[DFT (PBEsol)] BiNbO4 (C2/c): lowest optical phonon at the zone centre (negative if imaginary) = 76.18 cm⁻¹, mean electronic relative permittivity = 6.906, mean lattice thermal conductivity at 300 K = 2.196 W/(m K), mean lattice thermal conductivity at 300 K with a single isotope of each element = 2.197 W/(m K), long-wavelength refractive index (mean over directions) = 2.628
[MACE-MPA-0 (machine-learned potential)] HfLaNaO4 (P4/nmm): lowest optical phonon at the zone centre (negative if imaginary) = -57.76 cm⁻¹
[PBEsol+D3(BJ)] HgNa2Te2 (I4/mmm): lowest optical phonon at the zone centre (negative if imaginary) = -32.35 cm⁻¹
[r2SCAN+D3(BJ)] BaSeSO6 (R3), +1.6% biaxial strain in (0001), no Poisson relaxation: lowest optical phonon at the zone centre (negative if imaginary) = 21.23 cm⁻¹
[DFT (PBEsol)] ZnCu2SiS2Se2 (Fmm2): lowest optical phonon at the zone centre (negative if imaginary) = 68.83 cm⁻¹
[HSE06+D3(BJ)] ordered Hf0.5Ti0.5Te2 (P2/m), at p = 4.5 GPa: lowest optical phonon at the zone centre (negative if imaginary) = 89.95 cm⁻¹
[DFT (PBEsol)] In2Sc4N (I4/mmm): lowest optical phonon at the zone centre (negative if imaginary) = 90.29 cm⁻¹
[PET-OMat-S (machine-learned potential)] Ta2Si3C4Ge (I-4m2), -4.5% biaxial strain in (110), no Poisson relaxation: lowest optical phonon at the zone centre (negative if imaginary) = 37.84 cm⁻¹
[r2SCAN meta-GGA] AlGaSc2N4 (P4mm): lowest optical phonon at the zone centre (negative if imaginary) = -68.65 cm⁻¹
[DFT (PBEsol)] iron disilicide (P4_2/mnm): lowest optical phonon at the zone centre (negative if imaginary) = 137.9 cm⁻¹
[DFT (PBEsol)] chalcopyrite ZnGeAs2 (I-42d): lowest optical phonon at the zone centre (negative if imaginary) = 66.37 cm⁻¹, mean lattice thermal conductivity at 300 K = 17.43 W/(m K), lattice thermal conductivity across the c axis at 300 K = 16.95 W/(m K), lattice thermal conductivity along the c axis at 300 K = 18.41 W/(m K), mean lattice thermal conductivity at 300 K with a single isotope of each element = 17.90 W/(m K) [lab value: thermal conductivity 10.5 W/(m K) (298 K), thermal conductivity 11 W/(m K) (300 K), thermal conductivity 11 W/(m K) (300 K)]
[r2SCAN meta-GGA] Ta6NiPt (Pm-3): lowest optical phonon at the zone centre (negative if imaginary) = 93.88 cm⁻¹